{"formula": "titanium orthosilicate (TiSiO4)", "sg": "P2", "xc": "r2SCAN", "shortest Ti–neighbor distance in the first coordination shell [Å]": 1.804, "distance from Ti to its farthest first-shell neighbor [Å]": 1.818}
{"formula": "FeN", "sg": "P63/mmc", "xc": "PET-OMat-S (machine-learned potential)", "mean atomic volume [Å³ per atom]": 8.0, "expt.": "volume = 7.29 Å³/atom (diffraction)"}